Calculated properties

crystal  symmetry  case  functional  remark  result  experimental value
monoclinic molybdenum dichloride dioxide  Cc  neutral Cl-site vacancy (site 2 of 2), 30-atom supercell  hybrid DFT (HSE06)  -  theoretical occupied-unoccupied gap 1.581 eV; total magnetic moment per cell 1 Bohr magnetons  -
CdI2-type tin diselenide  -  vanadium incorporated on the Sn sublattice, with 25% vanadium  HSE06+D3(BJ)  doubtful: the moment doesn't fit the electron count, so bands are partly filled on this k-mesh  theoretical occupied-unoccupied gap 0.000 eV; total magnetic moment per cell 1.808 Bohr magnetons; largest on-site spin moment 1.869 Bohr magnetons  -
tetragonal BeCu2SnSe4  I-4  -  WC  -  theoretical occupied-unoccupied gap 0.138 eV  -
hexagonal Ta2Nb5N7  P-6m2  -  DFT-PBEsol  -  theoretical occupied-unoccupied gap 0.000 eV  -
monoclinic Ba4NiSbO8  P2/m  -  CAM-B3LYP  -  theoretical occupied-unoccupied gap 4.497 eV; largest on-site spin moment 1.061 Bohr magnetons  -
monoclinic ordered InP0.5Sb0.5  Pm  Cd incorporated on the In sublattice (site 4 of 6), sublattice concentration 1/12  DFT-PBEsol  -  theoretical occupied-unoccupied gap 0.000 eV  -
rhombohedral In3Al2PSb4  R3m  Sn incorporated on the Sb sublattice (site 2 of 4), sublattice concentration 1/16  hybrid DFT (HSE06)  -  theoretical occupied-unoccupied gap 0.000 eV  -
CsZn4P2As  P4/mmm  neutral P vacancy, 32-atom cell  MS0  -  theoretical occupied-unoccupied gap 0.000 eV  -
triclinic ordered Hg0.625Zn0.375Te  P1  Cd incorporated on the Zn sublattice (site 2 of 3), sublattice concentration 1/6  TM  doubtful: the k-points may have missed a band edge, or a crossing of bands  theoretical occupied-unoccupied gap 0.030 eV  -
chalcopyrite magnesium germanium arsenide  -  Co incorporated on the Ge sublattice, sublattice concentration 1/10  DFT (LDA)  -  theoretical occupied-unoccupied gap 0.000 eV  -
cubic boron arsenide  -  Co incorporated on the B sublattice, sublattice concentration 1/27  DFT-PBEsol  doubtful: the moment doesn't fit the electron count, so bands are partly filled on this k-mesh  theoretical occupied-unoccupied gap 0.000 eV  -
monoclinic Sn3Ge5Se2Te6  Cm  neutral antisite Se on the Sn sublattice (site 1 of 3), 48-atom supercell  N12  -  theoretical occupied-unoccupied gap 0.000 eV  -
hexagonal YHBrI  P63mc  Se incorporated on the Br sublattice, sublattice concentration 1/8  HSEsol  -  theoretical occupied-unoccupied gap 0.361 eV  -
tetragonal Sr2CoGe2O7  P-421m  -  hybrid DFT (HSE06)  -  theoretical occupied-unoccupied gap 3.204 eV; largest on-site spin moment 2.671 Bohr magnetons  ordered moment 2.81 μB (for Co, 2.5 K, neutron powder diffraction)
monoclinic CuWO3F2  P21/m  Ag incorporated on the Cu sublattice, sublattice concentration 1/4  hybrid DFT (HSE06)  -  theoretical occupied-unoccupied gap 2.539 eV; total magnetic moment per cell 3.997 Bohr magnetons; largest on-site spin moment 0.815 Bohr magnetons  -
Ga6As5Sb  P3m1  neutral Ga vacancy (site 2 of 6), 36-atom cell  hybrid DFT (HSE06)  -  theoretical occupied-unoccupied gap 0.000 eV; total magnetic moment per cell 1 Bohr magnetons; largest on-site spin moment 0.170 Bohr magnetons  -
In6NPAs4  C2  -  hybrid DFT (HSE06)  -  theoretical occupied-unoccupied gap 0.128 eV  -
trigonal Mn2FeC6N6  P-31m  neutral antisite N on the C sublattice, 30-atom supercell  DD-r2SCANH  -  theoretical occupied-unoccupied gap 2.640 eV; total magnetic moment per cell 1 Bohr magnetons; largest on-site spin moment 4.536 Bohr magnetons  -
monoclinic Na5NpO6  C2/m  Mg incorporated on the Na sublattice (site 3 of 3), sublattice concentration 1/15  PBEsol+U  -  theoretical occupied-unoccupied gap 0.000 eV  -
orthorhombic Cd2GeAs4  Pnma  Mn incorporated on the As sublattice (4-fold site), sublattice concentration 1/16  optPBE-vdW  doubtful: the moment doesn't fit the electron count, so bands are partly filled on this k-mesh  theoretical occupied-unoccupied gap 0.000 eV  -
orthorhombic Cd4Zn3Te7  Imm2  neutral Zn-site vacancy (site 3 of 3), 28-atom supercell  DFT (LDA)  -  theoretical occupied-unoccupied gap 0.000 eV  -
Cs2IrPdO6  P-3m1  -  DFT-PBEsol  not the ground state  theoretical occupied-unoccupied gap 0.184 eV  -
hexagonal AuCuGa2O4  P-6m2  Pt incorporated on the Cu sublattice, sublattice concentration 1/4  HSE12s  -  theoretical occupied-unoccupied gap 0.421 eV; total magnetic moment per cell 1 Bohr magnetons; largest on-site spin moment 0.421 Bohr magnetons  -
tetragonal RuAl2  I4/mmm  Zr incorporated on the Ru sublattice, sublattice concentration 1/9  TPSS  doubtful: the moment doesn't fit the electron count, so bands are partly filled on this k-mesh  theoretical occupied-unoccupied gap 0.000 eV  -